Task: estimate the PW91 result for GeTi2C2Sn (P3m1).
Answer: theoretical bandgap energy 0.00 eV

Task: estimate the GGA-PBEsol result for corundum-type Mg4Ta2O9 ((11-20) in-plane biaxial strain of -1.2%).
Answer: theoretical bandgap energy 4.14 eV

Task: estimate the HSE06@PBE result for Ge4SSe3 (P21) (+2.4% [010] uniaxial strain).
Answer: theoretical bandgap energy 1.42 eV
As measured, GeS0.25Se0.75 (alloy, Pnma) has a band gap of 1.27 eV (nanostructure, diffuse reflectance).

Q: What does PBE0 give for 3R-copper indium oxide ((0001) in-plane biaxial strain of +0.75%)?
A: The theoretical bandgap energy is 2.23 eV.

Q: What does HSE06@PBE give for Zn2SSe (P-4m2)?
A: The theoretical bandgap energy is 2.75 eV.

Q: What does HSE06@PBE give for cubic CaZrO3 (Pm-3m) (started as Cmmm)?
A: The theoretical bandgap energy is 5.20 eV.

Q: What does HSE06 hybrid DFT give for SnHfS2Se2 (P2/m)?
A: The theoretical bandgap energy is 0.27 eV.

Q: What does GGA-PBE give for vanadia (V2O5) (C2/c) (using the Nb2O5 cell parameters)?
A: The theoretical bandgap energy is 2.19 eV.
When unstrained V2O5 (Pmmn) is measured, the band gap is 2.3 eV.

Q: What does WC give for AuIn2Sb2 (P-1) ((001) in-plane biaxial strain of -0.75%)?
A: The theoretical bandgap energy is 0.00 eV.

Task: estimate the GGA-PBEsol result for BaY2MnO5 (Immm) (+1.6% [100] uniaxial strain).
Answer: theoretical bandgap energy 0.00 eV

Q: What does PBE0@PBE give for Li2TaNbO6 (R-3)?
A: The theoretical bandgap energy is 5.40 eV.

Q: What does DFT-LDA give for TiNb2CN2 (P3m1) (using the HfNb2CN2 cell parameters)?
A: The theoretical bandgap energy is 0.00 eV.